orthorhombic tin silicide SnSi₇ (space group Pmm2, no. 25); M11; theoretical E_g 4.8 eV
RbPtO6Cl (space group P312), +1% uniaxial strain along [0001]; AM05; theoretical E_g 1.7 eV
Sc2InN3 (space group I4/mmm), +1.5% biaxial strain in the (001) plane; GW (G0W0 from HSE06); theoretical E_g 1.7 eV
orthorhombic copper zinc silicon sulfide (Cu₂ZnSiS₄) (space group Pmn2₁, no. 31), +2.25% uniaxial strain along [001]; evGW0@r2SCAN; theoretical E_g 2.4 eV; vs expt.: unstrained Cu2ZnSiS4 (orthorhombic wurtz-stannite, Pmn21): optical gap 3.25 eV (optical band edge)
tetragonal copper indium aluminum sulfide Cu₂InAlS₄ (space group I4̄2m, no. 121), on the lattice of Cu2GaAlS4; DFT (r2SCAN); theoretical E_g 1.2 eV
monoclinic S2 Se2 Sn1 Zn2 (space group C2, no. 5); hybrid DFT (HSE06); theoretical E_g 2.4 eV
orthorhombic AgInSn intermetallic (space group Ima2, no. 46); hybrid DFT (HSE06); theoretical E_g 0.0 eV
tetragonal Al1 As2 Ga2 P1 (space group I4̄m2, no. 119), at 0.5 GPa; PBEsol+D3(BJ)+SOC; theoretical E_g 1.3 eV
tetragonal magnesium zinc oxide MgZn₂O₃ (space group I4̄m2, no. 119), -2% biaxial strain in the (001) plane; DFT (r2SCAN); theoretical E_g 1.9 eV; vs expt.: MgZn2O3 (alloy, P63mc): band gap 3.99 eV (film, optical transmission)
MoPt2-type WPt₂, -2.25% uniaxial strain along [100]; hybrid DFT (HSE06); theoretical E_g 0.0 eV
tetragonal yttrium silver sulfide YAgS₂ (space group P4̄2₁m, no. 113); DD-r2SCANH; theoretical E_g 2.5 eV
tetragonal cesium rubidium telluride Cs₃RbTe₂ (space group P4̄m2, no. 115), on the lattice of Cs3RbSe2; PBEsol+D3(BJ); theoretical E_g 2.0 eV
Tl3CO3F (space group P63/m); hybrid DFT (HSE06); theoretical E_g 3.6 eV
orthorhombic C1 Ge3 Si2 Sn2 (space group Amm2, no. 38); DFT (LDA); theoretical E_g 0.0 eV
orthorhombic manganese zinc gallium germanide Mn₄ZnGa₃Ge₄ (space group Amm2, no. 38); DFT-PBEsol; theoretical E_g 0.0 eV
Sn4PbS2Se3 (space group Imm2), at 2 GPa; DFT (r2SCAN); theoretical E_g 0.0 eV
Li2AgAsS4 (space group I-42m), +4.5% biaxial strain in the (100) plane; hybrid DFT (HSE06); theoretical E_g 2.5 eV
chalcopyrite-type CuPN₂, -3.6% uniaxial strain along [001], other dimensions held; HISS; theoretical E_g 3.9 eV
triclinic C3 Ge1 Pb2 Si1 Sn1 (space group P1, no. 1); HSEsol; theoretical E_g 0.5 eV
trigonal CsIn₅Bi₂ intermetallic (space group P3m1, no. 156); hybrid DFT (HSE06); theoretical E_g 0.0 eV
K4Cu3Ag (space group Pmm2); HSEsol+SOC; theoretical E_g 0.0 eV
orthorhombic CsRbAuBi intermetallic (space group Ama2, no. 40), on the lattice of CsKAuBi; GW (G0W0 from r2SCAN); theoretical E_g 1.8 eV
In3Ga2As5 (space group R3m), +3% biaxial strain in the (0001) plane; DFT-PBEsol (remark: doubtful: the gap is so narrow that the bands may be crossed or inverted); theoretical E_g 0.1 eV
rhombohedral potassium hexafluoroarsenate (KAsF₆) (space group R3̄, no. 148), +3% uniaxial strain along [0001], other dimensions held; hybrid DFT (HSE06); theoretical E_g 8.1 eV